Calculated properties

formula; symmetry; system; method; remark; result; observed
Nb3Ag; Pm-3m; -; GGA-PBE; without LO-TO splitting; highest-frequency Γ mode without LO–TO splitting 214 cm^-1; -
Mn₅Fe₅B₄Si₂; Cm; -1% biaxial strain in the (001) plane; GGA-PBEsol; -; volume per atom 9.4 Å^3/atom; -
CsCl-type AlRu; -; -; r²SCAN; -; "density of states N(E) averaged over approximately EF ± 0.2 eV 0.747 states/eV per atom; mean Fermi speed 5.870 10⁵ m/s"; -
AlB₃N₂Sb₂; P3m1; -; GGA-PBEsol; -; volume per atom 13.0 Å^3/atom; -
GeCSi₆; Cm; -3.6% biaxial strain in the (100) plane, other dimensions held; optB88-vdW; -; "density of states N(E) averaged over approximately EF ± 0.2 eV 0.102 states/eV per atom; E(ε) − E(0) 34.88 meV atom⁻¹; direction-averaged in-plane stress σip (positive for tension) -8.772 GPa"; -
MgCdSn₂O₆; R3; +2% biaxial strain in the (0001) plane, other dimensions held; HSE06@PBE; -; calculated direct band gap 3.159 eV; -
AuGaTe₂; P3m1; -1% biaxial strain in the (0001) plane; PET-MAD-S 1.6 (machine-learned potential); -; "E(ε) − E(0) 1.905 meV atom⁻¹; direction-averaged in-plane stress σip (positive for tension) -0.968 GPa"; -
3C-silicon carbide; -; +1% biaxial strain in the (001) plane; PET-OMat-S (machine-learned potential); -; volume per atom 10.6 Å^3/atom; unstrained SiC (F-43m): volume = 10.35 Å³/atom (diffraction)
TaVSe₅; I4mm; at 0.5 GPa; GGA-PBE; doubtful; largest local spin magnetic moment μ_spin 0.689 Bohr magnetons; -
NbW₂Si₆; C222; +3% uniaxial strain along [100], other dimensions held; PW91; -; density of states N(E) averaged over approximately EF ± 0.2 eV 0.257 states/eV per atom; -
RuCo₅; C2/m; -; GGA-PBEsol; -; "unit-cell parameter a 12.93 Å; lattice constant b 2.493 Å; cell length c 4.323 Å; ρ 10.01 g cm⁻³; average nearest-neighbour interatomic distance 2.446 Å; angle between the a and c axes of the conventional cell 109.5 °"; -
In3AlGa2P6; P31m; -; PBE+D4; -; formation enthalpy -0.31 eV atom⁻¹; -
CuAu-ordered Ga₀.₅Al₀.₅As; -; +2% uniaxial strain along [001]; PBE+D3(BJ); -; "E(ε) − E(0) 2.180 meV atom⁻¹; uniaxial tensile stress (negative in compression) 1.548 GPa"; -
Cd₂ZnSSe₂; Cm; -1% biaxial strain in the (100) plane; r²SCAN; -; calculated direct band gap 1.265 eV; -
ordered PbS₀.₅Se₀.₅; R3̄m; -; DFT-LDA; doubtful: it includes the strain energy of another functional's geometry; formation enthalpy -0.57 eV atom⁻¹; -
hexagonal close-packed rhodium; -; -; GGA-PBEsol; -; density of states N(E) averaged over approximately EF ± 0.2 eV 1.608 states/eV per atom; -
ZnSiPAs; P3m1; -; GGA-PBEsol; -; formation enthalpy -0.15 eV atom⁻¹; -
MoFeNi₂P₂; Amm2; +1% biaxial strain in the (001) plane; GGA-PBEsol; -; "unit-cell parameter a 7.311 Å; lattice constant b 10.01 Å; cell length c 5.662 Å; ρ 7.963 g cm⁻³; average nearest-neighbour interatomic distance 2.245 Å; minimum distance from Fe to its nearest neighbors 2.257 Å"; -
GeSi₂O₆; C2; +1.6% biaxial strain in the (100) plane; GGA-PBEsol; -; volume per atom 13.4 Å^3/atom; -
Sc₃InAlN₅; C2/c; -; r2SCAN+rVV10; doubtful: it includes the strain energy of another functional's geometry; formation enthalpy -1.61 eV atom⁻¹; -
HgCd₃S₂Se₂; P3m1; +3% biaxial strain in the (0001) plane, other dimensions held; HSE06@PBE; -; calculated direct band gap 1.028 eV; -
CdHgZn₂S₄; P3m1; -; PW91; -; formation enthalpy -0.57 eV atom⁻¹; -
LaAg2In; Fm-3m; -; GGA-PBE; -; "density of states N(E) averaged over approximately EF ± 0.2 eV 0.407 states/eV per atom; mean Fermi speed 6.189 10⁵ m/s"; -
Hg₆SSe₅; P3m1; -; HSEsol; -; calculated bandgap 0.00 eV; -
φ-AgIn₂; -; +1.6% biaxial strain in the (001) plane; r²SCAN; doubtful: the k-mesh, or the interpolation on it, may be too coarse; "density of states N(E) averaged over approximately EF ± 0.2 eV 0.395 states/eV per atom; E(ε) − E(0) 2.853 meV atom⁻¹; direction-averaged in-plane stress σip (positive for tension) 0.864 GPa"; -
InAlO3; R32; +3% uniaxial strain along [1-100], other dimensions held; HSE06@PBE; -; calculated bandgap 3.85 eV; -
MgS (magnesium sulfide); P6₃mc; -; GGA-PBEsol; without LO-TO splitting; highest-frequency Γ mode without LO–TO splitting 394 cm^-1; MgS (Fm-3m): highest zone-centre phonon = 240 cm⁻¹ (infrared spectroscopy)
chalcopyrite cadmium tin phosphide; I4̄2d; -; mBJ; -; calculated direct band gap 1.192 eV; band gap = 1.17 eV (chalcopyrite, 298 K, direct)
Fe₂PtPd; I4/mmm; -; PET-OMat-S (machine-learned potential); -; formation enthalpy -0.15 eV atom⁻¹; -
BaPbHf₂O₆; Pmm2; -; SevenNet-0 (machine-learned potential); -; "isotropic shear modulus μ (Hill approximation) 75.87 GPa; isotropic Young's modulus in the Voigt–Reuss–Hill (VRH) scheme 194.1 GPa; Voigt-Reuss-Hill Poisson ratio ν_VRH 0.279; longitudinal wave speed cL in a polycrystal 5.246 km/s; transverse sound velocity vt of the polycrystalline aggregate 2.905 km/s; θD from the mean sound velocity 393.1 K"; -
La3Sc; Imm2; +2.4% uniaxial strain along [010], other dimensions held; GGA-PBEsol; -; "mean Fermi speed 2.110 10⁵ m/s; E(ε) − E(0) 3.268 meV atom⁻¹; uniaxial tensile stress (negative in compression) 1.426 GPa"; -
WSe₃ (tungsten triselenide); P4/ncc; -; r²SCAN; -; formation enthalpy -0.16 eV atom⁻¹; -